Computed values

- chalcopyrite CuGaTe2, [100] axis strained by +3%, remaining dimensions unchanged: HSE06 mean distance to the nearest neighbour 2.636 Å, shortest distance from Te to its first shell of neighbours 2.626 Å, longest distance from Te to its first shell of neighbours 2.665 Å
- CuCr5Se8 in F-43m: HSE06 largest spin moment on one atom 3.622 μB
- Y2OS2 in P4/nmm, with the lattice vectors of Bi2OS2: rev-vdW-DF2 calculated band gap 0.2 eV
- C4H3Cl2NS in P21/c, at a pressure of 1.5 GPa: rVV10 volume 13 Å³ per atom; vs experiment: C4H3Cl2NS (P21/c) at ambient pressure: volume = 15.05 Å³/atom (293 K, diffraction)
- AgZnNbO4 in I-4, (001) in-plane biaxial strain of -0.75%: r²SCAN electron effective mass 0.61 electron masses
- Ba2Zn2Se3S in C2/m: HSE06 volume 35 Å³ per atom
- Ba4Ta2O9 in P63/m, +2.4% [1-100] uniaxial strain: HSE06 calculated band gap 5.6 eV
- α-cristobalite GeO2 in P41212, -2% [100] uniaxial strain: DD-RSH-CAM calculated band gap 8.2 eV; vs experiment: unstrained GeO2 (rutile, P42/mnm): band gap = 4.68 eV
- TiCu2Al5 in I4/mmm: BEEF-vdW volume 15 Å³ per atom
- Al3SiCP2N in P1: revM06 calculated band gap 2.0 eV
- Nb2VN3 in Cm: TPSS density of states within about 0.4 eV of the Fermi level 0.283 states/eV per atom
- UReB3 in P63/mmc, +2.4% biaxial strain in the (0001) plane: HSE06 calculated band gap 0.0 eV
- PtPdCo3 in Imm2: PBEsol calculated band gap 0.0 eV
- C2H4N2Te2 in P21/c: HSE06+D3(BJ) calculated band gap 1.7 eV
- Cd2Zn2STe3 in R3m: Stillinger-Weber (force field) shear modulus (Hill average) 21.37 GPa, Young's modulus (Hill average) 56.33 GPa, elastic constant C11 78.46 GPa, elastic constant C12 37.96 GPa, elastic constant C13 35.22 GPa, elastic constant C33 90.77 GPa
- BeHgSnSe4 in I-4: r²SCAN elastic constant C13 34.18 GPa, elastic constant C33 57.01 GPa, elastic constant C44 28.79 GPa, Poisson's ratio (Hill average) 0.287, longitudinal speed of sound in a polycrystal 3.361 km/s, transverse speed of sound in a polycrystal 1.838 km/s
- B2S2O9 in C2, at a pressure of 1.5 GPa: HSE06+D3 calculated band gap 9.4 eV
- CrS2, 2D form: HSE06 (remark: not the ground state) magnetic moment 0.7 μB per atom
- HfPtS2Se2 in Cm: rVV10 calculated smallest direct gap 0.828 eV
- TaTcIrAl in P4/nmm: r²SCAN volume 15 Å³ per atom
- TiWS2Se2 in P-3m1: rVV10 density of states within about 0.4 eV of the Fermi level 0.306 states/eV per atom
- RuNi2Ga in P4/mmm, with the lattice vectors of FeNi2Ga: HISS calculated band gap 0.0 eV
- L10 CoPt, (001) in-plane biaxial strain of +3%: LDA orbital moment of the most magnetic element 0.093 μB, energy relative to the unstrained cell 25.74 meV/atom, mean in-plane stress, positive in tension 9.618 GPa
- CsCrSe2 in R-3m: PBEsol formation energy -0.8 eV per atom
- K2NaNF6 in Fm-3m: evGW0+BSE binding energy of the lowest direct exciton 2.499 eV, energy of the lowest bright exciton 4.319 eV, refractive index at 589 nm with excitons 1.685
- Ag3BiSe4 in I-42m: r2SCAN+D3(BJ) calculated band gap 0.0 eV
- BaCu6As2 in P4/mmm: optB88-vdW (remark: doubtful: it includes the strain energy of another functional's geometry) formation energy -0.3 eV per atom
- GeSiC in Ima2, at a pressure of 3 GPa: BEEF-vdW calculated band gap 0.0 eV
- BiAsSe3 in P21/m: HSE06 calculated smallest direct gap 1.180 eV, hole mass (harmonic mean over directions) 0.433 m_e
- PtSi2O4 in P21/c, [100] axis strained by -3%, remaining dimensions unchanged: r2SCAN+rVV10 electron effective mass 0.67 electron masses
- HfCr3C2N2 in C2/m: r²SCAN density of states within about 0.2 eV of the Fermi level 0.392 states/eV per atom
- SnSe in I4/mmm: HSE06 calculated band gap 0.0 eV; vs experiment: SnSe (Pnma): band gap = 0.9 eV (indirect)